Computed values

Experiment gives Zn2TiO4 (cubic inverse spinel, Fd-3m) an optical gap of 3.44 eV (direct Tauc plot, phase assigned within multiphase powder, diffuse reflectance Tauc plot).
Q: What does DFT-HSE06 give for Zn2TiO4 (P4_322)?
A: The calculated bandgap energy is 4.17 eV.

In the lab, La2NiO4 (Cmce) shows a volume of 13.39 Å³/atom (diffraction).
Task: estimate the r²SCAN+U result for La2NiO4 (Cmce).
Answer: average volume per atom 13.7 Å³/atom

Q: What does DFT-r2SCAN give for HoPt8 (I4/mmm) (remark: 4f moments left out)?
A: The net magnetization is 0.00 μ_B/atom.

Q: What does r²SCAN for the defects, against the other code's G0W0 band edges give for La3Ga5O12 (Ia-3d)?
A: The p-type doping limit above the G0W0 VBM is 1.47 eV and the n-type Fermi-level limit below the G₀W₀ conduction band edge is 0.14 eV.

Q: What does r²SCAN+rVV10 give for ordered In0.5Ga0.5N (Pna2_1)?
A: The mass per unit volume is 6.68 g/cm³, the energy relative to the most stable decomposition products is 14 meV per atom and the crystal binding energy relative to isolated atoms is 4.24 eV/atom.

Task: estimate the HSEsol result for CaCd15Zn8Se16S8 (P1).
Answer: calculated E_g^SOC 1.94 eV, mass per unit volume 5.23 g/cm³ and energy relative to the most stable decomposition products 38 meV per atom

Q: What does G₀W₀@r²SCAN give for Al3AsTe3 (Cm)?
A: The calculated E_g (G0W0) is 1.67 eV.

Task: estimate the DFT-r2SCAN result for a Zr4Cu3(107) slab (I4/mmm).
Answer: work function φ 3.93 eV

Task: estimate the DFT-r2SCAN result for a Ti2W2C3(101) slab (C2/m).
Answer: surface energy 2.28 J m⁻²

Q: What does DFT-r2SCAN give for C_i in NbSiO4 (I4_1/amd)?
A: The change in total magnetization of the cell upon insertion of one C atom is 0.00 Bohr magnetons.

Q: What does DFT-HSE06 give for SrCaAl2Si2N6 (P1)?
A: The average volume per atom is 11.9 Å³/atom.

Task: estimate the DFT-HSE06 result for AgBO2 (Cc).
Answer: average volume per atom 15.7 Å³/atom

Q: What does DFT-r2SCAN give for the (101) surface of NbSn (Pnma) (remark: on (101), O next to Nb and Sn, H to Nb)?
A: The r2SCAN energy of H2O fragments coadsorbed on neighboring sites is -1.81 eV.

Task: estimate the r²SCAN+rVV10 result for La2C2Cl (C2/c).
Answer: average volume per atom 20.7 Å³/atom

Task: estimate the DFT-HSE06 result for V_O (q = 0) in α-AgGaO2 (R-3m) (oxygen-rich environment).
Answer: energy of formation 3.77 eV

Task: estimate the r²SCAN+U result for Mg2Mn3O8 (P63mc).
Answer: enthalpy of formation -2.25 eV/atom

Task: estimate the DFT-HSE06 result for Mg3In2Se6 (R-3m).
Answer: calculated direct gap E_g^dir 1.57 eV

Task: estimate the DFT-r2SCAN result for ZrWAl6 (P4/mmm).
Answer: enthalpy of formation -0.33 eV/atom

Q: What does r²SCAN+rVV10 give for the (102) surface of Ga4SnSb2S (I-42m)?
A: The surface energy is 0.67 J m⁻².

Q: What does r²SCAN+rVV10 give for CdZrTeO6 (P312)?
A: The average volume per atom is 13.0 Å³/atom.

Task: estimate the r²SCAN+rVV10 result for Sn4(CO3)I6·H2O (P21/m).
Answer: net magnetization 0.00 μ_B/atom

Task: estimate the r²SCAN+rVV10 result for LiMgPdSb (F-43m).
Answer: mass per unit volume 6.34 g/cm³, energy relative to the most stable decomposition products 83 meV per atom, crystal binding energy relative to isolated atoms 3.27 eV/atom and Fermi-level density of states 0.09 per eV per atom

Task: estimate the vdW-DF3-opt2 result for Rb2SnAs2Se6 (P-3).
Answer: net magnetization 0.00 μ_B/atom

Task: estimate the DFT-r2SCAN result for Mn3Al2Ge (Cmmm).
Answer: enthalpy of formation -0.25 eV/atom